First-principles data

compound & space group & measured & functional & result \\
\hline
monoclinic Co$_3$Te$_4$ & C2/m, No. 12 & - & r2SCAN+rVV10 & largest atomic moment 1.17 μB; magnetisation 0.00 T; size of the spin polarisation at Fermi level 0.0 %; lead of parallel spins over the best other order -59 meV per magnetic atom \\
rhombohedral ordered Ta$_{0.5}$Nb$_{0.5}$C & R-3m, No. 166 & - & linear response in r2SCAN & electron-phonon coupling λ 0.92 \\
tetragonal PbAl$_2$S$_4$ & I422, No. 97 & - & r2SCAN+rVV10 & net moment 0.00 μB per atom \\
tetragonal HoVO$_4$ & I4$_1$/amd, No. 141 & - & r2SCAN & electronic permittivity 4.00; lowest optical vibration 93 cm⁻¹; highest vibration at Γ, with the longitudinal shift 972 cm⁻¹; largest principal refractive index 2.12; largest principal Born charge of V 4.72 e \\
rhombohedral LiSnBr$_3$ & R3c, No. 161 & - & r2SCAN+rVV10 & computed least direct gap 3.45 eV \\
orthorhombic ThSbSe & Immm, No. 71 & - & r2SCAN & volume 29.5 Å³ per atom \\
orthorhombic Na$_3$PO$_4$ & Pnma, No. 62 & - & r2SCAN & volume 12.2 Å³ per atom \\
trigonal LiLuMg$_2$Si$_2$ & P-3m1, No. 164 & - & a learned potential, Reuss's bound at 300 K, on a structure that the potential relaxed and DFT didn't & Reuss bulk modulus at 300 K by a learned potential 62.3 GPa \\
tetragonal Sr$_3$Cu$_2$S$_2$F$_4$ & I4/mmm, No. 139 & - & HSE06 & computed band gap 3.03 eV \\
tetragonal MgRh$_5$Hg$_2$B$_2$ & P4/mbm, No. 127 & - & a learned potential, Reuss's bound at 300 K, on a structure that the potential relaxed and DFT didn't & Reuss bulk modulus at 300 K by a learned potential 162 GPa \\
triclinic NaSi$_3$BO$_8$ & P-1, No. 2 & volume 11.30 Å³/atom (diffraction) & r2SCAN & volume 11.3 Å³ per atom \\
CsClF & I4/mmm & - & r2SCAN+rVV10 & density 3.73 g/cm³; energy above competing phases -7 meV/atom; cohesive energy 3.07 eV/atom \\